Simulation summary

formula & space group & case & functional & remark & incompressibility [GPa] & measured \\
\hline
ordered Mg$_{0.5}$Zn$_{0.5}$SnO$_3$ & R3, no. 146 & - & MACE-MPA-0 (machine-learned potential) & - & 147 & - \\
Ni & Fm-3m & - & LAK & - & 203 & bulk modulus 180 GPa (fcc) \\
AgCd & P$\bar{6}$m2, no. 187 & - & PBE & - & 71 & - \\
SnCuO$_2$ & P4mm, no. 99 & - & LDA & - & 44 & - \\
Sr$_2$NbTiO$_6$ & P4/mmm, no. 123 & - & MACE-MPA-0 (machine-learned potential) & - & 173 & - \\
HfAgGe & I4/mmm, no. 139 & - & PET-MAD-S 1.6 (machine-learned potential) & - & 128 & - \\
La$_4$N$_2$O$_3$ & Pnnm, no. 58 & - & PBE & - & 98 & - \\
TiMoRu$_2$ & P4/mmm, no. 123 & - & PET-MAD-S 1.6 (machine-learned potential) & - & 193 & - \\
hcp Mg & - & - & revPBE & - & 36 & bulk modulus 35 GPa (hcp, 298 K) \\
BaLaAlO4 & I4mm & - & PBEsol & - & 147 & - \\
Mn$_2$PtPd & Pmmm, no. 47 & - & PET-OMat-S (machine-learned potential) & doubtful: it relaxed to a cell whose proportions differ from the given one's by over 8% & 121 & - \\
K$_2$PdC$_2$ & P$\bar{3}$m1, no. 164 & - & r²SCAN & - & 38 & - \\
Ga5AlP5Sb & P3m1 & - & GFN1-xTB (tight binding) & - & 67 & - \\
WTiSi2 & Pmc21 & - & PET-OMat-S (machine-learned potential) & - & 188 & - \\
ScN & F$\bar{4}$3m, no. 216 & in the unit cell of InN & MACE-MPA-0 (machine-learned potential) & - & 91 & ScN (Fm-3m): bulk modulus 221 GPa (powder, synchrotron XRD in a diamond anvil cell to 53.9 GPa) \\
In2GaSb2As & Imm2 & - & r²SCAN & - & 50 & - \\
tetragonal Ba2HfNbO6 & P4/mmm & - & PBEsol & - & 179 & - \\
CoNiF4 & P21/c & - & SevenNet-l3i5 (machine-learned potential) & - & 100 & - \\
ordered BaTi$_{0.5}$Zr$_{0.5}$O$_3$ & Fm$\bar{3}$m, no. 225 & - & rigid-ion Morse (force field) & - & 170 & - \\
MnPtAs & F$\bar{4}$3m, no. 216 & - & PBE & - & 121 & - \\
Y$_3$Al$_2$InN$_6$ & P31m, no. 157 & - & PET-OMat-S (machine-learned potential) & - & 122 & - \\
Fe$_3$CoPdNi & P4mm, no. 99 & - & MACE-MPA-0 (machine-learned potential) & - & 154 & - \\
rock-salt ScP & - & - & PET-OMAD-S (machine-learned potential) & - & 99 & - \\
cubic BaCl$_2$ & - & - & TPSS & - & 29 & BaCl2 (Pnma): bulk modulus 47.2 GPa \\